Experiment gives CsSnBr2Cl (alloy, Pm-3m) a band gap of 2.1 eV (diffuse reflectance). We ran G0W0 from r²SCAN on CsSnBr₂Cl [Pnma] (start: r²SCAN) and found that its minimum direct gap from r²SCAN-based G₀W₀ is 2.07 eV and its difference between the direct and fundamental band gaps (G0W0 from r2SCAN) is 0.00 eV.
We ran r²SCAN+U on LiMgVO₄ [Cmcm] and found that its formation energy is -2.67 eV atom⁻¹.
When Mg₂TiO₃(TeO₃) [P3̄] is calculated with r²SCAN+rVV10, the calculated minimum direct band gap is 3.98 eV.
We ran the Hubbard-I limit (on PBEsol, with multiplets scaled to measurement) on EuRhIr [Imma] and found that its f-ion oxidation state (Hubbard-I) is 3 and its energy to transfer an electron from the valence band to the f shell (Hubbard-I) is 0.3 eV.